Simulation summary

According to PET-OMAD-S (machine-learned potential), rutile germanium dioxide has a V/N of 9.4 Å³ per atom. In experiments on GeO2 (P42/mnm), the volume is 9.26 Å³/atom (diffraction).
According to PET-OMat-S (machine-learned potential), ZrTa3Si4 (space group Pmmm) has a bulk modulus K of 155 GPa.
At the PET-MAD-S 1.6 (machine-learned potential) level, Ti2VTa2C5 (space group R-3m) shows a bulk modulus K of 237 GPa.
According to GGA-PBEsol, NaAg2Br2I (space group P3m1) (+3% biaxial strain parallel to (11-20)) has a V/N of 26.2 Å³ per atom.
At the PBE+D3(BJ) level, B2 AuZn (space group Pm-3m) shows a V/N of 15.5 Å³ per atom. Experimentally, it has a volume of 16.23 Å³/atom (diffraction).
According to WC, wurtzite BP (space group P63mc) has a calculated band-gap energy of 0.95 eV. When BP (F-43m) is measured, the band gap is 2.0 eV (300 K).
At the GGA-PBEsol level, wurtzite cadmium telluride (space group P63mc) (under 0.5 GPa) shows a relative volume change of -1.169 %.
At the GGA-PBEsol level, Mg2ZnO3 (space group P-3m1) (+3% biaxial strain parallel to (0001), zero out-of-plane strain) shows an average nearest-neighbor distance ⟨dNN⟩ of 2.150 Å, a distance from magnesium to the closest atom in its first coordination shell of 2.141 Å and a maximum first-shell Mg–neighbour separation r_max of 2.159 Å.